formula & symmetry & functional & remark & formation energy from the elements [eV atom⁻¹] & measured \\
\hline
NaBiS2 & Fdd2 & PBE & - & -0.7 & - \\
OsSr2NaS6 & Fm-3m & PBEsol & - & -0.8 & - \\
AlGaO3 & R3c & PBEsol & - & -2.5 & - \\
Al3PAsSb & P3m1 & PET-MAD-S 1.6 (machine-learned potential) & - & -0.5 & - \\
Zn17La2 & R-3m & PBEsol & - & -0.3 & formation enthalpy = -473.2 kJ/mol, or -0.2581 eV/atom (powder, 298 K, solution calorimetry in liquid tin) \\
MoOS & P4/nmm & PBE+D3(BJ) & - & -0.9 & - \\
SbFeO3 & R3c & PBEsol & - & -1.3 & - \\
Gd5Ru3Al2 & I213 & PBE+U & - & -0.4 & - \\
InGaP2 & P3m1 & MACE-MPA-0 (machine-learned potential) & - & -0.3 & - \\
BiSbS3 & Cm & PET-MAD-S 1.6 (machine-learned potential) & doubtful: it includes the strain energy of another functional's geometry & -0.3 & - \\
γ-Ge3N4 & Fd-3m & TPSS & doubtful: it includes the strain energy of another functional's geometry & 0.1 & Ge3N4 (phase not stated): formation enthalpy = -61.9 kJ/mol (298 K) \\
CSi3O8 & C2/m & PBE & doubtful: it includes the strain energy of another functional's geometry & -1.8 & - \\
ordered Mg0.5Zn0.5O & P3m1 & r2SCAN+D3(BJ) & - & -2.3 & - \\
PbSi2Ge3 & Cm & PBE & - & 0.2 & - \\
GaAuTe2 & C2/m & MACE-MPA-0 (machine-learned potential) & - & -0.2 & - \\
SnGeS2 & P4/mmm & LDA & - & -0.5 & - \\